DFT results

Formula, Space group, Functional, Volume [Å³/atom], experiment
LiTi₄MnBi₂, I4/mcm, r2SCAN, 18.4, -
Cs₂(OH)₂·H₂O, Pmm2, r2SCAN+rVV10, 14.9, -
BeSO4, I-4, r2SCAN, 11.6, volume 11.59 Å³/atom (diffraction)
Sr₂CuMnO₃S, P4/nmm, r2SCAN, 14.7, volume 14.63 Å³/atom (diffraction)